Calculations on Nb3Mn2Pd (P4/mmm) with r2SCAN-L yield a density of electronic states g(E) within roughly 0.2 eV on either side of the Fermi level of 0.579 states/eV per atom.
Calculations on trigonal SnGeHfO$_6$ (#149) with MACE-MPA-0+D3(BJ) (machine-learned potential) yield a volume of 11 Å3/atom.
With SevenNet-l3i5 (machine-learned potential), we obtain for monoclinic CdHg$_4$Se$_2$STe$_2$ (#8) a v$_t$ (polycrystal) of 1.328 km s⁻¹ and a Debye temperature from elastic wave velocities of 139.9 K.
With HSE06, we obtain for orthorhombic W$_3$S$_8$O (#65) an enthalpy of formation of 0.0 eV/atom.
With AM05, we obtain for FeAu3 (Pmmn) a net magnetic moment μ of 0.8 μB per atom. When FeAu3 (alloy, Fm-3m) is measured, the saturation moment per atom is 0.725 μB.
With r2SCAN, we obtain for alpha-quartz SiO$_2$ (#154) (under 1.5 GPa) a lattice parameter a of 4.860 angstrom, a unit-cell parameter c of 5.372 angstrom, a ρ$_{calc}$ of 2.724 g cm⁻³, an average nearest-neighbor distance of 1.611 angstrom, a d$_{min}$(O–first shell) of 1.611 angstrom and a first-shell O bond distance (max.) of 1.616 angstrom. Measurements on SiO2 (alpha-quartz, P3121) at ambient pressure find a = 4.913, c = 5.405 Å (powder XRD). Measurements on SiO2 (α-quartz (low quartz), P3121) at ambient pressure find a density of 2.65 g/cm³.
With HSE06, we obtain for tetragonal cesium sodium copper oxide (CsNa$_2$CuO$_2$) (#139) a calculated direct gap E$_g$,dir of 3.834 eV.
Calculations on triclinic barium aluminum gallium oxide (BaAlGaO$_4$) (#1) with SevenNet-0 (machine-learned potential) yield a Debye temperature from elastic wave velocities of 365.4 K.
Calculations on W3Fe (Fm-3m) with r2SCAN+SOC (remark: not the ground state) yield a density of electronic states g(E) within roughly 0.2 eV on either side of the Fermi level of 0.582 states/eV per atom, a largest local magnetic moment (spin contribution) of 2.537 μB and a magnitude of the largest atomic orbital magnetic moment of 0.175 μB.
Calculations on trigonal barium lanthanum nickel phosphide (BaLaNi$_2$P$_2$) (#164) with r2SCAN yield a calculated energy gap of 0.0 eV.
Calculations on monoclinic yttrium indium telluride (YInTe$_2$) (#6) (constrained to the YAlTe$_2$ lattice) with r2SCAN (remark: doubtful: the gap is so narrow that the bands may be crossed or inverted) yield a calculated direct gap E$_g$,dir of 0.206 eV.
Calculations on tetragonal magnesium zinc selenide (MgZn$_4$Se$_5$) (#82) with r2SCAN yield a total (electronic + ionic) dielectric constant of 9.
Calculations on rhombohedral potassium silver antimonide (K$_3$Ag$_3$Sb$_2$) (#166) with PBEsol (remark: without LO-TO splitting) yield a highest phonon wavenumber at q = 0 (without LO–TO splitting) of 206 cm⁻¹.
With vdW-DF-C09, we obtain for orthorhombic Na$_2$SiP$_2$ (#72) (remark: doubtful: it includes the strain energy of another functional's geometry) an enthalpy of formation of -0.4 eV/atom.
Calculations on monoclinic Cu$_2$SiS$_3$ (#9) (under biaxial strain of -1.5% in the (001) plane) with r2SCAN yield an E$_{strain}$ of 4.480 meV/atom and a mean in-plane normal stress in the tension-positive convention of -2.790 GPa.
With PBEsol, we obtain for LiSbSe2 (R-3m) an effective mass of electrons of 0.17 m_e.
Calculations on Ca3GeF2 (Cmcm) with PBE0 yield a Debye temperature from elastic wave velocities of 358.8 K.
With HSE03, we obtain for monoclinic potassium zinc oxide (K$_6$Zn$_3$O) (#12) a volume of 38 Å3/atom.
Calculations on cubic ScMoFe$_4$ intermetallic (#216) with PET-OMat-S (machine-learned potential) yield an enthalpy of formation of -0.1 eV/atom.
Calculations on tetragonal WNi$_6$Sn intermetallic (#123) with PBEsol yield an enthalpy of formation of -0.1 eV/atom.
With LAK, we obtain for TaSnSe2 (P-6m2) a calculated energy gap of 0.0 eV.
With r2SCAN, we obtain for tetragonal Ca$_2$HFCl$_2$ (#115) an effective mass of electrons of 0.64 m_e.
With mBJ, we obtain for GaAlNAs (Cc) an effective mass of electrons of 0.17 m_e.
With HSE06+D3(BJ), we obtain for PI3 (P-1) (remark: doubtful: it includes the strain energy of another functional's geometry) an enthalpy of formation of -0.4 eV/atom. Measurements on PI3 (hexagonal, P63) find a formation enthalpy of -10.9 kcal/mol, or -0.118 eV/atom (298 K).